PBEsol run on KF in Fm-3m, +1% uniaxial strain along [001] finished: frequency of the lowest Γ-point optical mode (negative values denote imaginary frequencies) = 166.8 cm-1, average high-frequency dielectric constant = 2.014, polarization-averaged long-wavelength refractive index = 1.419, optical birefringence (extraordinary minus ordinary) = -0.004; vs observed: unstrained KF (Fm-3m): electronic permittivity 1.85; unstrained KF (cubic, Fm-3m): refractive index 1.35 (at 589 nm)
PET-OMAD-S+D3(BJ) (machine-learned potential) run on wurtzite copper(I) chloride in P63mc, under uniaxial strain of -0.8% in the [1-100] direction finished: frequency of the lowest Γ-point optical mode (negative values denote imaginary frequencies) = 21.37 cm-1
MACE-MPA-0 (machine-learned potential) run on KTaO3 (potassium tantalate) in Pm-3m, (111) biaxial strain, ε = +2.4% finished: frequency of the lowest Γ-point optical mode (negative values denote imaginary frequencies) = -145.4 cm-1
LDA run on ordered InSe0.5S0.5 in R3m, uniaxially strained by +1.5% along [0001], zero transverse strain finished: frequency of the lowest Γ-point optical mode (negative values denote imaginary frequencies) = 42.32 cm-1
PET-MAD-S 1.6 (machine-learned potential) run on MoSeTe in Pmn21 finished: frequency of the lowest Γ-point optical mode (negative values denote imaginary frequencies) = 106.9 cm-1
PBE run on Ba2LaTaO6 in R-3, +4.5% biaxial strain in the (0001) plane, other dimensions held finished: frequency of the lowest Γ-point optical mode (negative values denote imaginary frequencies) = 39.36 cm-1
PBEsol run on Ge5Si in P3m1, (0001) biaxial strain, ε = -1% finished: frequency of the lowest Γ-point optical mode (negative values denote imaginary frequencies) = 54.66 cm-1
MACE-MPA-0 (machine-learned potential) run on ordered Al0.5Ga0.5 in P4/mmm, under 4 GPa finished: frequency of the lowest Γ-point optical mode (negative values denote imaginary frequencies) = 150.3 cm-1
MEAM (force field) run on Ni7Co2Mn3 in P2/m finished: frequency of the lowest Γ-point optical mode (negative values denote imaginary frequencies) = 107.9 cm-1
PBE run on NaAgO in P4/mmm finished: frequency of the lowest Γ-point optical mode (negative values denote imaginary frequencies) = 57.44 cm-1
MACE-MPA-0 (machine-learned potential) run on InTaPCl, isolated sheet, strained +3% along both in-plane axes finished: frequency of the lowest Γ-point optical mode (negative values denote imaginary frequencies) = 21.15 cm-1
MACE-MPA-0 (machine-learned potential) run on Ni2Fe3 in Immm finished: frequency of the lowest Γ-point optical mode (negative values denote imaginary frequencies) = 96.23 cm-1
PBEsol run on Al2CoCu in P4/mmm, +2.4% uniaxial strain along [110], other dimensions held finished: frequency of the lowest Γ-point optical mode (negative values denote imaginary frequencies) = 143.1 cm-1
MACE-MPA-0 (machine-learned potential) run on MnAuNiGe in F-43m finished: frequency of the lowest Γ-point optical mode (negative values denote imaginary frequencies) = 92.82 cm-1
Stillinger-Weber (force field) run on Zn2HgSeTe2 in P3m1, (0001) biaxial strain, ε = -3.6% finished: frequency of the lowest Γ-point optical mode (negative values denote imaginary frequencies) = 40.42 cm-1
PET-MAD-S 1.6 (machine-learned potential) run on In3GaNSb3 in Pmm2 finished: frequency of the lowest Γ-point optical mode (negative values denote imaginary frequencies) = -166.8 cm-1
r2SCAN run on PtVTi2 in Fm-3m finished: frequency of the lowest Γ-point optical mode (negative values denote imaginary frequencies) = 183.2 cm-1
PBE run on rhombohedral potassium niobate, under uniaxial strain of +1% in the [11-20] direction (remark: doubtful) finished: frequency of the lowest Γ-point optical mode (negative values denote imaginary frequencies) = 151.9 cm-1
SevenNet-l3i5 (machine-learned potential) run on MgAgZnGe in F-43m finished: frequency of the lowest Γ-point optical mode (negative values denote imaginary frequencies) = 80.47 cm-1
PET-OMat-S+D3(BJ) (machine-learned potential) run on Sr2CP2Cl2 in C2/m, (001) biaxial strain, ε = -2% finished: frequency of the lowest Γ-point optical mode (negative values denote imaginary frequencies) = 47.02 cm-1
PBE+D3(BJ) run on Sb2STe2 in R3m, under 1.5 GPa finished: frequency of the lowest Γ-point optical mode (negative values denote imaginary frequencies) = 55.96 cm-1
GFN1-xTB (tight binding) run on MoSSe in P63mc, (0001) biaxial strain, ε = +0.8% (remark: doubtful: it relaxed to a cell whose proportions differ from the given one's by over 8%) finished: frequency of the lowest Γ-point optical mode (negative values denote imaginary frequencies) = 17.40 cm-1
PBEsol run on TaHf2ScO8 in I-4, (001) biaxial strain, ε = +1% finished: frequency of the lowest Γ-point optical mode (negative values denote imaginary frequencies) = 65.36 cm-1, average high-frequency dielectric constant = 5.352, polarization-averaged long-wavelength refractive index = 2.313, optical birefringence (extraordinary minus ordinary) = -0.122
PBEsol run on ordered MgS0.5Se0.5 in P-4m2, (001) biaxial strain, ε = +2% finished: frequency of the lowest Γ-point optical mode (negative values denote imaginary frequencies) = 102.5 cm-1, average high-frequency dielectric constant = 4.477, polarization-averaged long-wavelength refractive index = 2.116, optical birefringence (extraordinary minus ordinary) = -0.002
PBE run on MoHfN2 in P-6m2, (0001) biaxial strain, ε = -4.5% finished: frequency of the lowest Γ-point optical mode (negative values denote imaginary frequencies) = -102.3 cm-1
MACE-MPA-0+D3(BJ) (machine-learned potential) run on B20 CoSi in P213 finished: frequency of the lowest Γ-point optical mode (negative values denote imaginary frequencies) = 197.5 cm-1
CHGNet 0.3.0 (machine-learned potential) run on thiospinel copper cobalt sulfide, under 5 GPa finished: frequency of the lowest Γ-point optical mode (negative values denote imaginary frequencies) = 95.39 cm-1
PET-MAD-S 1.6 (machine-learned potential) run on GaInCu2O4 in P2/m, under uniaxial strain of -2% in the [100] direction finished: frequency of the lowest Γ-point optical mode (negative values denote imaginary frequencies) = 45.48 cm-1
PBEsol run on Ga3P2Sb in P3m1, constrained to the In3P2Sb lattice finished: frequency of the lowest Γ-point optical mode (negative values denote imaginary frequencies) = 56.26 cm-1
PBEsol+D3(BJ)-ATM run on zincblende beryllium sulfide in F-43m, uniaxially strained by -3% along [001], zero transverse strain finished: frequency of the lowest Γ-point optical mode (negative values denote imaginary frequencies) = 620.0 cm-1, average high-frequency dielectric constant = 5.491, polarization-averaged long-wavelength refractive index = 2.343, optical birefringence (extraordinary minus ordinary) = -0.022
PET-OMat-S (machine-learned potential) run on Fe2VTa in P4/mmm finished: frequency of the lowest Γ-point optical mode (negative values denote imaginary frequencies) = 117.7 cm-1
MACE-MPA-0 (machine-learned potential) run on TaWMo3Cu in R3m finished: frequency of the lowest Γ-point optical mode (negative values denote imaginary frequencies) = 81.95 cm-1